AlFe2 (I4/mmm, No. 139) by GGA-PBEsol (remark: doubtful: it relaxed to a cell whose proportions differ from the given one's by over 8%) => average volume per atom 11.6 Å³/atom
GaCuV2 (P2_1/m, No. 11) by r²SCAN => average volume per atom 13.2 Å³/atom
GeSe (R-3m, No. 166) by r2SCAN+rVV10 => average volume per atom 23.7 Å³/atom; vs experimental value: GeSe (Pnma): volume = 22.57 Å³/atom (diffraction)
RhIr2 (I4/mmm, No. 139) by r²SCAN => average volume per atom 14.1 Å³/atom
Ca2O2Cl3 (C2/m, No. 12) by GGA-PBEsol => average volume per atom 21.7 Å³/atom
α-Zr2N2S by HSE => average volume per atom 14.4 Å³/atom; vs experimental value: volume = 14.43 Å³/atom (diffraction)
BaSrF2 (R-3m) by r2SCAN+SOC => average volume per atom 28.4 Å³/atom
Ga2CuAsSe2 (Cmc2_1, No. 36) by MACE-MPA-0 (machine-learned potential) => average volume per atom 23.1 Å³/atom
Ta3Fe3Co5Sn (Cm) by PET-OMat-S (machine-learned potential) => average volume per atom 13.1 Å³/atom
Zn3Fe3Nb2Zr4 (C2/m, No. 12) by SevenNet-0 (machine-learned potential) => average volume per atom 16.6 Å³/atom
ScTa4Fe5 (P4/mmm) by r²SCAN => average volume per atom 14.5 Å³/atom
CuCo2Sc4 (R-3m, No. 166) by r2SCAN+rVV10 => average volume per atom 17.1 Å³/atom
Ca8Rh (Fm-3m) by r2SCAN+SOC => average volume per atom 39.1 Å³/atom
In2AlCu3Se6 (C2, No. 5) by r2SCAN+D3(BJ) => average volume per atom 22.6 Å³/atom
BaZn2Si2 (I4/mmm) by r2SCAN+SOC => average volume per atom 20.4 Å³/atom
NaO2Br (P2_1/c, No. 14) by r²SCAN => average volume per atom 16.9 Å³/atom
Sc2Au4ZnGa (R-3m) by PET-OMat-S (machine-learned potential) => average volume per atom 18.0 Å³/atom
SnGe2 (Imma) by MACE-MPA-0 (machine-learned potential) => average volume per atom 27.0 Å³/atom
BiAgSr (F-43m, No. 216) by GGA-PBEsol => average volume per atom 29.4 Å³/atom; vs experimental value: BiAgSr (P63/mmc): volume = 29.10 Å³/atom (diffraction)
NiCoIr2Zr2Hf2 (P-4m2, No. 115) by GGA-PBEsol => average volume per atom 16.5 Å³/atom
Fe7Ta6 (R-3m, No. 166) by GGA-PBEsol => average volume per atom 13.5 Å³/atom
InCdLiTe2Se (P1, No. 1) by MACE-MPA-0 (machine-learned potential) => average volume per atom 32.1 Å³/atom
K2RbFrBr3Cl (Pm, No. 6) by MS1 => average volume per atom 41.0 Å³/atom
VNbCa3O8 (Cm, No. 8) by GGA-PBEsol => average volume per atom 13.7 Å³/atom